Calculated properties

Compound; Symmetry; Case; Method; Remark; Calculated minimum direct band gap [eV]; expt.
Li₃As (lithium arsenide); #191; -; HSE06@PBE; -; 1.811; -
weberite-type Y₃TaO₇; #20; +3.38% shear deformation between [010] and [001]; DFT-HSE06; -; 5.301; -
WMo3S7Te; P3m1; +2% biaxial strain in the (0001) plane, other dimensions held; DFT (LDA); doubtful: the gap is so narrow that the bands may be crossed or inverted; 0.923; -
SnMgO₂; #99; -; DFT-r2SCAN; -; 2.392; -
InAlSb2; P-4m2; +2% biaxial strain in the (110) plane, other dimensions held; B3LYP; -; 1.262; -
rocksalt sodium bromide; -; -; DFT-HSE06; -; 5.444; band gap = 7.5 eV (rock-salt, approximate)
ordered Ba₀.₅Ca₀.₅FCl; #166; constrained to the BaSrF₂Cl₂ lattice; HSE06@PBE; -; 5.641; -
GeC; P3m1; -; DFT-r2SCAN; -; 3.544; -
In6Ga2Se5S3; P3m1; -3% uniaxial strain along [1-100]; HSE06@PBE; -; 1.288; -
wurtzite indium arsenide; -; constrained to the InP lattice; DFT-r2SCAN; -; 0.560; InAs (wurtzite, P63mc): band gap = 0.48 eV (nanostructure, 10 K, polarized photocurrent spectroscopy)
ordered Ta₀.₅Nb₀.₅SeSI₂; -; two-dimensional structure, uniaxial ΔL/L0 = +3% along the in-plane direction orthogonal to a shortest lattice vector; DFT-PBE; -; 1.483; -
ordered In₀.₇₅Ga₀.₂₅Se₀.₇₅S₀.₂₅; #156; -; HSE06@PBE; -; 1.035; -
Y₃Sc₂GaN₆; #8; constrained to the Y₃Sc₂InN₆ lattice; DFT (LDA); -; 0.771; -
Sb₂SeTe₂; #160; [112̄0] axis strained uniaxially by +2%; r2SCAN+D3(BJ); -; 0.477; unstrained Sb2SeTe2 (alloy, R-3m): band gap = 0.24 eV (300 K, infrared transmission)
SrCdF₄; #123; constrained to the SrPbF₄ lattice; DFT-PBEsol; -; 3.613; -
monoclinic zirconia; -; at 12 GPa; WC; -; 4.194; ZrO2 (monoclinic, P21/c) at ambient pressure: smallest direct gap = 5.3 eV (electron energy loss spectroscopy)
CuAu-ordered GaP₀.₅As₀.₅; #115; (001) in-plane biaxial strain of +1%, no out-of-plane cell relaxation; DFT-PBEsol; -; 0.528; GaP0.5As0.5 (alloy, F-43m): smallest direct gap = 2.04 eV (polycrystal, 1e+17 carriers per cm³, 300 K, electroreflectance)
wurtzite magnesium telluride; #186; biaxial ε∥ = -0.5%, (0001) plane; DFT-PBEsol; -; 2.263; unstrained MgTe (β, wurtzite, P63mc): band gap = 3.49 eV (direct)
TiNiSi; #216; -; DFT-PBE; -; 1.354; -
AuBiF₄; #65; -; DFT (LDA); -; 0.300; -
ThCr2Si2-type BaCu₂S₂; -; -; DFT-r2SCAN; -; 0.737; BaCu2S2 (α, Pnma): band gap = 2.3 eV
BNbO4; I41/amd; +4.5% shear strain between [110] and [001]; r2SCAN0; -; 5.171; -
LaBiAl₂O₆; #225; -; DFT-PBE; -; 2.268; -
YAlO₃ (yttrium orthoaluminate); #155; [0001] axis strained uniaxially by -3%; DFT-PBEsol; -; 3.933; -